Computed values

## rhombohedral LaYAl2O6 in R32, (0001) plane strained biaxially by -1%
DFT (PBE) results
volume: 10.6 Å³ per atom

## LuGaPAs in Pmm2, -1.6% biaxial strain in the (010) plane
DFT (PBE) results
volume: 26.3 Å³ per atom

## trigonal ordered HfS0.5Se0.5Te in P3m1, P3m1 configuration, 30% heteroatomic pairs
PW91 results
density of states within about 0.4 eV of the Fermi level: 0.236 states/eV per atom

## monoclinic ZrTa3Si4 in Pm
DFT (PBE) results
density of states within about 0.2 eV of the Fermi level: 0.515 states/eV per atom

## monoclinic SnGe6Pb in Pm, (100) in-plane biaxial strain of +2%, no out-of-plane cell relaxation
DFT (PBE) results
remark: doubtful
density of states within about 0.2 eV of the Fermi level: 0.125 states/eV per atom

## tetragonal aluminum vanadate in I41/a
RPBE results
hole mass (harmonic mean over directions): 1.500 m_e

## t-tellurium
DFT-LDA results
volume: 31.0 Å³ per atom
experimental value: volume 33.99 Å³/atom (diffraction)

## Ru3Cu2NiAl6 in Cmmm, -3.6% uniaxial strain along [010]
LAK results
density of states within about 0.4 eV of the Fermi level: 0.264 states/eV per atom

## tetragonal Zr4Ni3P8 in P-4m2
DFT (PBEsol) results
density of states within about 0.4 eV of the Fermi level: 0.389 states/eV per atom

## trigonal ordered In0.25Ga0.75Se0.25S0.75 in P3m1, (0001) in-plane biaxial strain of +1.6%, no out-of-plane cell relaxation
optB88-vdW results
energy relative to the unstrained cell: 4.203 meV/atom
mean in-plane stress, positive in tension: 1.648 GPa

## monoclinic PdBrCl in Cc, under uniaxial strain of +2% in the [100] direction, other dimensions fixed
rev-vdW-DF2 results
mean distance to the nearest neighbour: 2.375 Å
shortest distance from Pd to its first shell of neighbours: 2.341 Å
longest distance from Pd to its first shell of neighbours: 2.443 Å

## monoclinic ordered CoGe0.25Si0.75 in Pm
DFT (PBEsol) results
density: 7.005 g/cm³
mean distance to the nearest neighbour: 2.270 Å
lattice constant a: 5.313 Å
lattice constant b: 2.929 Å
lattice constant c: 5.980 Å
β of the conventional cell: 90.09 °